DFT results

Mg2HgTe3 [P3m1, No. 156]
functional: PET-OMat-S (machine-learned potential)
formation energy: -0.63 eV per atom

TiWSSe3 [P3m1, No. 156]
functional: DFT (PBEsol)
remark: doubtful: it includes the strain energy of another functional's geometry
formation energy: -0.85 eV per atom

A15 Nb3Sn [Pm-3n]
functional: PET-OMAD-S (machine-learned potential)
formation energy: -0.22 eV per atom
measured: NbSn0.3333 (alloy, Pm-3n): formation enthalpy = -21.59 kJ/mol (298 K, Knudsen effusion mass spectrometry at high temperature)

Pd2Eu2Ge [Fdd2, No. 43]
functional: PBE+U
formation energy: -0.73 eV per atom

Ge2Ga2Se5 [P-3m1, No. 164]
functional: MS2
remark: doubtful: it includes the strain energy of another functional's geometry
formation energy: -0.33 eV per atom

ZnGa2S4 [Cccm]
functional: DFT (PBEsol)
formation energy: -0.47 eV per atom

FePdLaGe2 [F222, No. 22]
functional: DFT (PBEsol)
formation energy: -0.67 eV per atom

Al2AgMn [P4/mmm, No. 123]
functional: DFT (r2SCAN)
remark: doubtful: it includes the strain energy of another functional's geometry
formation energy: -0.18 eV per atom

ordered Zr0.5Ti0.5N [R-3m, No. 166]
functional: DFT (LDA)
remark: doubtful: it includes the strain energy of another functional's geometry
formation energy: -2.14 eV per atom

SnZnTe2 [R-3m]
functional: RPBE
remark: doubtful: it includes the strain energy of another functional's geometry
formation energy: -0.20 eV per atom

MgBaOSe [Pm, No. 6]
functional: DFT (r2SCAN)
remark: doubtful: it includes the strain energy of another functional's geometry
formation energy: -2.24 eV per atom

GaAl2BN4 [Aem2]
functional: DFT (PBE)
formation energy: -0.95 eV per atom

ordered Cu3P1.5As0.5 [R-3m, No. 166]
functional: DFT (PBEsol)
formation energy: 0.11 eV per atom

SrSi2 [P-3m1, No. 164]
functional: PET-OMAD-S (machine-learned potential)
formation energy: -0.42 eV per atom
measured: SrSi2 (I41/amd): formation enthalpy = -120.9 kJ/mol (298 K, Knudsen effusion mass spectrometry and weight loss)

Ti4CaO8 [R-3m, No. 166]
functional: DFT (PBE)
formation energy: -2.98 eV per atom

InSb3SeTe5 [Pm, No. 6]
functional: vdW-DF-C09
formation energy: -0.20 eV per atom

PtIrGe2 [Pmc21, No. 26]
functional: DFT (PBE)
formation energy: -0.43 eV per atom

AlGa5N6 [Cm, No. 8]
functional: revPBE
formation energy: -0.65 eV per atom

NbInC2 [P63mc, No. 186]
functional: PET-OMAD-S (machine-learned potential)
formation energy: 0.55 eV per atom

Li2HSCl [Imma]
functional: DFT (PBEsol)
formation energy: -1.18 eV per atom

MoIrO5 [Amm2, No. 38]
functional: DFT (PBEsol)
formation energy: -1.37 eV per atom

MnCaS3 [I4/m, No. 87]
functional: DFT (PBE)
formation energy: -1.03 eV per atom

Mg2ZrHfS6 [R3]
functional: DFT (PBE)
formation energy: -1.48 eV per atom

AlB2N2P [Cm, No. 8]
functional: DFT (PBEsol)
remark: doubtful: it includes the strain energy of another functional's geometry
formation energy: -0.53 eV per atom

InSrRbP2 [P-4m2, No. 115]
functional: DFT (PBEsol)
formation energy: -0.43 eV per atom

Cs2TeBr3I3 [R3m, No. 160]
functional: LAK
remark: doubtful: it includes the strain energy of another functional's geometry
formation energy: -1.24 eV per atom

ordered Hf0.4Zr0.6N [R-3m, No. 166]
functional: PET-OMat-S (machine-learned potential)
formation energy: -1.82 eV per atom

HfZr4O10 [I4/m]
functional: SevenNet-0 (machine-learned potential)
formation energy: -3.35 eV per atom

W3GeSi5 [Cm, No. 8]
functional: DFT (PBEsol)
formation energy: -0.37 eV per atom

ordered Sc0.5In0.5N [R-3m, No. 166]
functional: DFT (PBEsol)
formation energy: -0.91 eV per atom

W3TaN4 [Amm2, No. 38]
functional: DFT (PBE)
formation energy: -0.35 eV per atom

HgAl [P-6m2, No. 187]
functional: PET-MAD-S 1.6 (machine-learned potential)
remark: doubtful: it relaxed to a cell whose proportions differ from the given one's by over 8%
formation energy: 0.25 eV per atom